Simulation summary

Cs3As [#185], on the r2SCAN+rVV10 structure
functional: G₀W₀@HSE06
computed minimum vertical gap between the valence and conduction bands: 1.08 eV

Ca12Al14O33 [#82]
functional: r2SCAN+D3
remark: the highest polar mode's
transverse optical phonon frequency at the Γ point: 942 cm⁻¹

orthorhombic CaGeO3 perovskite
functional: vdW-DF-cx
average volume per atom: 10.4 Å³ per atom
expt.: volume = 10.32 Å³/atom (diffraction)

T′-Nd2CuO4 [I4/mmm]
functional: HSEsol
remark: 4f moments left out
m_spin(Cu): 0.64 μB
expt.: ordered moment = 0.46 μB (for Cu, neutron scattering)

rock-salt EuSe
functional: optB88-vdW
average volume per atom: 28.2 Å³ per atom
expt.: volume = 29.66 Å³/atom (diffraction)

LaCuOS [#129]
functional: vdW-DF2
computed energy gap: 1.51 eV
expt.: band gap = 3.1 eV (ZrCuSiAs type, direct)

NaCaB5O6(OH)6·5H2O [#2]
functional: RPBE
heat of formation: -1.52 eV per atom

Magnéli phase V5O9 [P-1]
functional: AM05
net magnetization: 0.50 μB per atom

löllingite-type RuAs2
functional: GGA-PBE
cell length a: 5.482 angstrom
unit-cell parameter b: 6.239 angstrom
lattice parameter c: 3.010 angstrom
expt.: a = 5.41, b = 6.17 Å (on the paper's own axes)

GdRu2 [P63/mmc]
functional: rVV10
cell length a: 5.315 angstrom
lattice parameter c: 9.070 angstrom
expt.: a = 5.271, c = 8.904 Å (MgZn2 type)

KGaSnSe4 [#23]
functional: HSE06+D3
heat of formation: -0.81 eV per atom

L12 Zr3Al
functional: optB86b-vdW
m_spin(Zr): 0.00 μB

Heusler Mn2VGa [#225]
functional: revPBE+D3
heat of formation: -0.29 eV per atom

InSb
functional: LDA
remark: without LO-TO splitting
highest Γ-point phonon frequency: 178 cm⁻¹
expt.: highest zone-centre phonon = 180 cm⁻¹ (zinc blende, Raman spectroscopy)

ReB4 [#194]
functional: vdW-DF2
heat of formation: -0.07 eV per atom

SrSeO4 [P21/c]
functional: LDA
heat of formation: -1.99 eV per atom
expt.: formation enthalpy = -1143 kJ/mol (298 K)

half-Heusler DyNiSb
functional: LDA
remark: 4f levels left out
computed minimum vertical gap between the valence and conduction bands: 1.32 eV

monoclinic GeP
functional: vdW-DF2
heat of formation: -0.01 eV per atom
expt.: formation enthalpy = -0.109 eV/atom (298.15 K)

Ta4AlC3 MAX phase
functional: B3LYP
cell length a: 3.111 angstrom
lattice parameter c: 24.723 angstrom
expt.: a = 3.09, c = 23.71 Å (β, 413 MAX phase)

cubic NaClO3
functional: GGA-PBE
cell length a: 6.711 angstrom
expt.: a = 6.576 Å (295 K)

LiCa3OsO6 [#167]
functional: GGA-PBEsol
longitudinal sound velocity: 6.04 km s⁻¹
shear wave velocity: 3.40 km s⁻¹
T_D: 493 K

NiSO4 [Cmcm]
functional: GGA-PBE
average volume per atom: 11.1 Å³ per atom
expt.: volume = 10.68 Å³/atom (diffraction)

filled skutterudite CeRu4P12
functional: vdW-DF-cx
m_spin(Ce): 0.00 μB

B20 CoSi
functional: B3LYP
isotropic modulus of rigidity: 109 GPa
effective isotropic Young modulus Y: 275 GPa
ν (polycrystalline): 0.268
single-crystal elastic constant C11: 321 GPa
single-crystal elastic constant C12: 136 GPa
single-crystal elastic constant C13: 136 GPa
expt.: C11 = 345.3 GPa (single crystal, 300 K), C12 = 131.3 GPa (single crystal, 300 K)

WOCl4 [#79]
functional: r2SCAN+D3
remark: D3 may have made this false
NAC-corrected ω_max at Γ: 921 cm⁻¹

half-Heusler YPtSb, on the r2SCAN structure
functional: r2SCAN with spin-orbit coupling
computed minimum vertical gap between the valence and conduction bands: 0.25 eV
expt.: band gap = 0.16 eV (high-temperature resistivity)

ReCl3 [#166]
functional: MACE-MPA-0 (a learned potential that was trained on PBE), at its own relaxed structure and not DFT's
average volume per atom: 29.6 Å³ per atom
expt.: volume = 26.13 Å³/atom (diffraction)

Li2SO4·H2O [#4]
functional: PBE0
cell length a: 5.498 angstrom
unit-cell parameter b: 4.864 angstrom
lattice parameter c: 8.200 angstrom
beta: 107.35 deg
expt.: a = 5.448, b = 4.834, c = 8.141 Å (single crystal, 90 K, single-crystal X-ray diffraction, on the paper's own axes)

double perovskite Cs2NaFeCl6
functional: optB86b-vdW
cell length a: 10.289 angstrom
expt.: a = 10.34 Å (295 K, powder X-ray diffraction)

LuAu2 [I4/mmm]
functional: GGA-PBEsol
cell length a: 3.616 angstrom
lattice parameter c: 8.843 angstrom
expt.: a = 3.623, c = 8.875 Å (MoSi2 type)

Na2Ti2As2O [#139]
functional: rev-vdW-DF2
longitudinal sound velocity: 5.18 km s⁻¹
shear wave velocity: 2.77 km s⁻¹
T_D: 349 K

plattnerite (PbO2)
functional: r2SCAN+D3
cell length a: 4.966 angstrom
lattice parameter c: 3.402 angstrom
expt.: a = 4.96, c = 3.39 Å (C4 (rutile) type)